Calculated properties

When GeSiO$_{4}$ (space group Cmmm, no. 65) (+2% (001) biaxial strain) is calculated with DFT (r2SCAN), the calculated E$_{g}$ is 3.7 eV.
We ran r2SCAN+rVV10 on Sb$_{4}$TeSe$_{5}$ (space group Cm, no. 8) and found that its calculated E$_{g}$ is 0.3 eV.
When K$_{2}$SeS (space group P6$_{3}$mc, no. 186) is calculated with revM06, the calculated E$_{g}$ is 3.8 eV.
We ran hybrid DFT (HSE06) on Li5NBr2 (space group Immm) (at 4 GPa) and found that its calculated E$_{g}$ is 3.6 eV.
We ran hybrid DFT (HSE06) on Sr$_{2}$Ga$_{3}$Al$_{4}$Si (strontium gallium aluminum silicide) (space group P-4m2, no. 115) and found that its calculated E$_{g}$ is 0.0 eV.
When the Sr-Ca-Pt-Zn compound SrCaPtZn (space group F-43m, no. 216) is calculated with hybrid DFT (HSE06), the calculated E$_{g}$ is 0.0 eV.
When zinc blende SiGe (space group F-43m, no. 216) (+2.25% uniaxial deformation along [110], cell otherwise fixed) is calculated with DFT (PBEsol), the calculated E$_{g}$ is 0.3 eV. In the lab, Si0.5Ge0.5 (alloy, amorphous) shows an optical gap of 1.43 eV (film, hydrogenated a-Si,Ge:H, about 50 at.% Ge, magnetron sputtered, Tauc plot).
When In$_{2}$P$_{2}$S$_{2}$TeSe$_{5}$ (space group P1, no. 1) is calculated with DFT (r2SCAN), the calculated E$_{g}$ is 1.7 eV.
When Ga$_{4}$AlPSb$_{4}$ (space group R3m, no. 160) is calculated with TPSS, the calculated E$_{g}$ is 0.0 eV.
We ran HSEsol on Ti$_{4}$N$_{3}$ (titanium nitride) (space group Cmmm, no. 65) (-2.25% uniaxial deformation along [010], cell otherwise fixed) and found that its calculated E$_{g}$ is 0.0 eV.
We ran RS-DDH on AlBAs$_{2}$ (space group P-4m2, no. 115) (-0.5% (001) biaxial strain) and found that its calculated E$_{g}$ is 1.1 eV.
We ran r2SCAN+SOC on K$_{2}$TlI$_{3}$ (potassium thallium iodide) (space group Immm, no. 71) and found that its calculated E$_{g}$ is 3.2 eV.
We ran CAM-B3LYP on In$_{4}$BiSb$_{3}$ (indium bismuth antimonide) (space group P-43m, no. 215) (+0.8% uniaxial deformation along [001]) and found that its calculated E$_{g}$ is 1.7 eV.
When Na$_{2}$LiAg$_{3}$C$_{6}$ (sodium lithium silver carbide) (space group R32, no. 155) is calculated with hybrid DFT (HSE06), the calculated E$_{g}$ is 3.2 eV.
When La$_{2}$Cu$_{2}$GeAl (space group P-6m2, no. 187) is calculated with DFT (r2SCAN), the calculated E$_{g}$ is 0.0 eV.
We ran r2SCAN+SOC on BeZn2SeS2 (space group P3m1) and found that its calculated E$_{g}$ is 2.5 eV.
We ran hybrid DFT (HSE06) on Hf$_{5}$TiS$_{6}$ (hafnium titanium sulfide) (space group P-62m, no. 189) (biaxially strained by +2% in the (0001) plane, cell otherwise fixed) and found that its calculated E$_{g}$ is 0.0 eV.
When Ga$_{3}$AlAs$_{2}$Sb$_{2}$ (space group Pmm2, no. 25) (+0.8% (100) biaxial strain) is calculated with DFT (r2SCAN), the calculated E$_{g}$ is 0.3 eV.
We ran hybrid DFT (HSE06) on PtGe$_{2}$ (platinum germanide) (space group Fm-3m, no. 225) (in the PtSn$_{2}$ lattice) and found that its calculated E$_{g}$ is 0.0 eV. Experimentally, unstrained PtGe2 (Pnnm) has a band gap of 0 eV (metallic, no gap).
When HfSn$_{3}$S$_{7}$Se (space group P3m1, no. 156) is calculated with TPSS, the calculated E$_{g}$ is 0.8 eV.
We ran vdW-DF-C09 on half-Heusler TiIrAs (space group F-43m) (-1% biaxial strain in the (001) plane) and found that its calculated E$_{g}$ is 0.9 eV.
When monoclinic Cu$_{2}$GeS$_{3}$ (space group Cc, no. 9) (+1.5% (001) biaxial strain) is calculated with HISS, the calculated E$_{g}$ is 2.0 eV. Experimentally, unstrained Cu2GeS3 (Cc) has a band gap of 1.59 eV (exciton photoluminescence).
We ran vdW-DF3-opt2 on Bi2S2Se (space group Immm) and found that its calculated E$_{g}$ is 0.8 eV.
We ran hybrid DFT (HSE06) on the Zr-Cu-Ga compound Zr$_{3}$CuGa$_{5}$ (space group P-62m, no. 189) and found that its calculated E$_{g}$ is 0.0 eV.